Computed values

Formula, Symmetry, lab value, Theory, Result
MnFe3Al4(110) surface, "P4/mmm, No. 123", -, r2SCAN, surface energy 1.8 J m-2
BaZn2O3, "Immm, No. 71", -, DD-RSH-CAM with spin-orbit coupling, computed minimum direct energy gap less the fundamental gap with the dielectric-dependent range-separated hybrid DD-RSH-CAM 0.51 eV
2H-SnS2, P-3m1, "band gap 2.28 eV (single crystal, XPS and inverse photoemission)", HSE06, computed bandgap 2.3 eV
Ca2Sn3O8, "C2/m, No. 12", -, r2SCAN, particle elongation (Gibbs–Wulff construction) 1.05; equilibrium morphology flatness 1.411; dominant facet family's share of the equilibrium crystal shape (ECS) area 34 %; weighted surface energy of the Wulff shape 1.06 J m-2; formation energy of a 5 nm nanoparticle -2.217 eV per atom; particle sphericity from the Wulff construction 0.91
Ca4Ni3(CN)2C, "C2/m, No. 12", -, r2SCAN, bulk modulus 84 GPa
Rb3SnO3(NH2), "P-1, No. 2", -, HSE06, computed bandgap 4.1 eV
Cr3C2, "Pnma, No. 62", "shear modulus 182 GPa (polycrystal, ultrasonic interferometry), Young's modulus 370 GPa (orthorhombic)", PBEsol, modulus of rigidity 186 GPa; elastic modulus (E) 475 GPa
Ca3Ga4O9, Cmm2, -, HSE06, computed Eg (direct) 4.44 eV; computed electronic band gap Eg with SOC included 4.44 eV; D_calc 4.20 g/cm3; formation energy with respect to competing phases -2 meV atom⁻¹
Ba3Hf2O7, "I4/mmm, No. 139", -, r2SCAN, electron DOS mass 1.40 m_0; DOS effective mass md* for holes 8.43 m_0; minimum CB to CB+1 separation ΔE_min around the CBM 0.00 eV; lightest principal electron mass 0.47 m_0; heaviest principal electron mass 3.69 m_0; magnitude of the exchange splitting of the conduction band edge 0.00 eV
Ba7RhTa16O48, "P-31m, No. 162", -, PBEsol, volume per atom 15 Å^3/atom
Pb15ZnO16, "Cm, No. 8", -, HSE06+D3, magnetization M 0.0 μB/atom
Nb6GeSb, "Pm-3, No. 200", -, r2SCAN, magnetization M 0.0 μB/atom